Simulation summary

HfGa₂Al₃ [#115] by SevenNet-0 (machine-learned potential) (remark: doubtful: the cell is unstable against strain in DFT) → elastic tensor component C11 103.5 GPa, elastic tensor component C12 75.58 GPa, elastic tensor component C13 52.85 GPa, elastic tensor component C33 128.0 GPa, elastic tensor component C44 -5.69 GPa
PtSnO [#156] by RPA@r2SCAN (remark: doubtful: it includes the strain energy of another functional's geometry) → formation energy from the elements -0.54 eV atom⁻¹
Ti4NbCo [P4/mmm], +2.25% shear strain between [001] and [100] by HSEsol → density of states within about 0.2 eV of the Fermi energy 0.771 states/eV per atom, spin polarisation of the electronic states near the Fermi level 0.75 %, maximum spin magnetic moment on a single atom 1.531 μ_B, energy difference ΔE with respect to the unstrained lattice 1.667 meV per atom, shear stress σ_s 1.541 GPa
In₆P₃AsSb₂ [#156], uniaxially strained by -1% along [11̄00] by HSE06 → calculated energy gap 0.00 eV
ordered Ga₀.₅Al₀.₅Sb [#12] by HSE06 → calculated energy gap 0.54 eV
Sc₄AsSe₃ [#65], under biaxial strain of +1% in the (001) plane by r2SCAN → V/N 20.7 Å³/atom
Al₄ZrTiO₁₀ [#38] by LDA → m_e* 3.57 m0
MoSi2-type Au₂Al by PBEsol → V/N 16.1 Å³/atom
ordered SnSe₀.₇₅S₀.₂₅ [#8] by r2SCAN → calculated smallest valence-to-conduction band gap at the same k-point 1.581 eV; vs lab value: SnSe0.75S0.25 (alloy, Pnma): band gap 0.94 eV (300 K)
Ba2La2InGa3Al4 [I4mm] by PET-OMat-S (machine-learned potential) → softest optical mode frequency at q = 0 (negative if unstable) 50.70 cm⁻¹
Mg2ZnN2 [I4/mmm], at 12 GPa by PBEsol → softest optical mode frequency at q = 0 (negative if unstable) 157.3 cm⁻¹
Li2InGaTe4 [I-4] by PBEsol → hole eff. mass (directional harmonic avg.) 0.362 m0, G_VRH 11.35 GPa, aggregate Young's modulus Y (VRH) 29.95 GPa, elastic tensor component C11 36.69 GPa, elastic tensor component C12 19.95 GPa